DFT results

We ran r²SCAN on epsilon-bismuth(III) oxide [Pccn, orthorhombic] (+2% strain along [100], no Poisson relaxation) and found that its mean nearest-neighbour (NN) spacing is 2.118 Å, its shortest Bi nearest-neighbour distance is 2.100 Å and its longest Bi–X distance (X = first-shell neighbor) is 2.562 Å.
When C$_{18}$H$_{19}$Br$_{2}$FeN$_{6}$O$_{3}$S$_{2}$ [Cc, monoclinic] is calculated with HSE, the calculated energy gap is 1.88 eV.
We ran B3PW91 on V$_{2}$Se$_{5}$ [Pmmn, orthorhombic] and found that its strong-absorption edge at α = 10 × 10⁴ cm⁻¹ is 1.593 eV, its reflectance at 589 nm is 36.12 %, its index of refraction n for 589 nm light is 3.276, its extinction coefficient κ (λ = 589 nm) is 1.493, its index of refraction n for 193 nm light is 1.058 and its extinction coefficient κ (λ = 193 nm) is 1.560.
We ran r²SCAN on HgZn$_{3}$S$_{4}$ [P3m1, trigonal] (biaxial ε$_{∥}$ = +2%, (0001) plane) (remark: without LO-TO splitting) and found that its highest Γ-point phonon frequency is 333 cm-1.
When ScAg$_{5}$As [P4/mmm, tetragonal] (in the ScPd$_{5}$As lattice) is calculated with r²SCAN, the density of states within about 0.2 eV of the Fermi energy is 0.479 states/eV per atom.
We ran HSE12s on GeSi$_{7}$C$_{2}$ [Imm2, orthorhombic] (sheared by +2.25% between the [010] and [001] axes) and found that its calculated energy gap is 0.00 eV.
When TiCoAgAl [I$\bar{4}$m2, tetragonal] is calculated with GGA-PBEsol (remark: doubtful: the cell is unstable against strain in DFT), the single-crystal elastic constant C11 is 103.6 GPa, the single-crystal elastic constant C12 is 221.4 GPa, the single-crystal elastic constant C13 is 134.7 GPa, the single-crystal elastic constant C33 is 178.6 GPa and the single-crystal elastic constant C44 is 34.72 GPa.
We ran GGA-PBEsol on TiTa$_{2}$Al$_{2}$ [P4/mbm, tetragonal] (in the TiMo$_{2}$Al$_{2}$ lattice) and found that its B$_{0}$ is 221 GPa.
We ran GGA-PBEsol on URuAl$_{5}$ [P4/mmm, tetragonal] (remark: not the ground state) and found that its single-crystal elastic constant C13 is 75.34 GPa, its single-crystal elastic constant C33 is 212.5 GPa, its single-crystal elastic constant C44 is 89.41 GPa, its maximum site-projected spin moment is 1.452 Bohr magnetons, its Hill-averaged Poisson ratio is 0.224 and its longitudinal sound velocity v$_{l}$ (polycrystalline) is 5.834 km s⁻¹.
When Pd2B [I4/mcm] (on the lattice of Co2B) is calculated with MS-B86bl, the density of states within about 0.4 eV of the Fermi energy is 0.306 states/eV per atom.
When C$_{3}$H$_{6}$CrN$_{2}$O$_{6}$ [P2$_{1}$/m, monoclinic] (2 GPa) is calculated with SCAN, the calculated energy gap is 1.44 eV.
In experiments on unstrained TaSi2 (P6422), the band gap is 0 eV (a metal, no gap). When tantalum disilicide [C2/m, monoclinic] ([001] axis strained uniaxially by -2%) is calculated with GGA-PBEsol, the calculated energy gap is 0.00 eV.
We ran DD-r²SCANH on C6H6O7 [P212121] (at 1 GPa) and found that its calculated energy gap is 8.88 eV.
When C$_{4}$H$_{4}$N$_{6}$S$_{2}$ [C2/c, monoclinic] (2 GPa) is calculated with MACE-MPA-0+D3(BJ) (machine-learned potential) (remark: doubtful: it relaxed to a cell whose proportions differ from the given one's by over 8%), the lowest zone-center optical phonon frequency (negative if imaginary) is 28.19 cm-1.
When Ag$_{6}$Cu [R$\bar{3}$, rhombohedral] is calculated with r²SCAN+rVV10, the calculated energy gap is 0.00 eV.
When Ba$_{2}$LaRhO$_{6}$ [C2/m, monoclinic] is calculated with GGA-PBEsol, the calculated energy gap is 0.00 eV.
When HgBe$_{2}$Zn$_{2}$STe$_{4}$ [P1, triclinic] is calculated with HLE16, the calculated minimum direct band gap is 2.117 eV.
When SrCaPd8Sn4 [I422] (on the lattice of SrCaNi8Sn4) is calculated with r²SCAN-L, the density of states within about 0.4 eV of the Fermi energy is 0.363 states/eV per atom.
We ran r²SCAN on Ta$_{3}$Rh$_{5}$ [Cmmm, orthorhombic] (biaxial ε$_{∥}$ = -1.2%, (010) plane) and found that its lattice constant a is 7.484 Å, its unit-cell edge length b is 8.239 Å, its lattice parameter c is 3.916 Å, its calculated density is 14.54 g/cc, its mean nearest-neighbour (NN) spacing is 2.656 Å and its shortest Ta nearest-neighbour distance is 2.613 Å.
When Rh$_{2}$Zn$_{3}$Pt$_{3}$ [C222, orthorhombic] is calculated with r²SCAN+SOC, the density of states within about 0.2 eV of the Fermi energy is 0.731 states/eV per atom.
We ran DFT-LDA on C$_{26}$H$_{26}$Br$_{2}$N$_{2}$O$_{3}$ [P$\bar{1}$, triclinic] and found that its calculated minimum direct band gap is 1.011 eV.
We ran MACE-MPA-0 (machine-learned potential) on CrNi$_{6}$Sb [P4/mmm, tetragonal] and found that its single-crystal elastic constant C44 is 90.02 GPa, its Hill-averaged Poisson ratio is 0.313, its longitudinal sound velocity v$_{l}$ (polycrystalline) is 5.590 km s⁻¹, its aggregate shear-wave velocity V$_{S}$ is 2.917 km s⁻¹ and its θ$_{D}$^el is 423.1 K.
We ran r²SCAN on Ba2ScBiO6 [R-3] (remark: doubtful: two programs disagree under PBEsol) and found that its harmonic mean of the directional hole effective masses is 1.250 m_0.
When BeMnS$_{2}$ [I$\bar{4}$2d, tetragonal] is calculated with WC, the mean atomic volume is 16.7 Å^3/atom.
Measurements on C10H8Br2Cl2N2Pd (P-1) at ambient pressure find a volume of 14.00 Å³/atom (150 K, diffraction). We ran HSE06+D3(BJ) on C10H8Br2Cl2N2Pd [P-1] (at 2 GPa) and found that its mean atomic volume is 11.9 Å^3/atom.
We ran PBEsol+D3(BJ) on BaSiS$_{3}$ [C2/m, monoclinic] and found that its harmonic mean of the directional hole effective masses is 1.614 m_0.
When Nb3Ni2 [P63/mmc] is calculated with r²SCAN, the density of states within about 0.2 eV of the Fermi energy is 1.105 states/eV per atom.
When RbNa$_{2}$MnO$_{4}$ [I$\bar{4}$, tetragonal] is calculated with GGA-PBEsol (remark: doubtful), the harmonic mean of the directional hole effective masses is 4.306 m_0.
We ran vdW-DF2 on Cr2Pd3Pt5 [Pm] (spins alternating (001) planes) (remark: doubtful: it includes the strain energy of another functional's geometry) and found that its E − E(FM start) is -99.09 meV per Cr atom.
When scandium niobate [Cmmm, orthorhombic] ([100] axis strained uniaxially by -1.6%) is calculated with GGA-PBEsol, the harmonic mean of the directional hole effective masses is 1.995 m_0, the elastic strain energy is 4.309 meV atom⁻¹ and the uniaxial normal stress (compression negative) is -7.004 GPa.
When MgCd$_{5}$Se$_{6}$ [R3, rhombohedral] is calculated with MACE-MPA-0 (machine-learned potential), the E$_{f}$ is -0.74 eV per atom.
When AuSi$_{4}$Sb$_{2}$ [C2/m, monoclinic] is calculated with GGA-PBEsol, the E$_{f}$ is 0.21 eV per atom.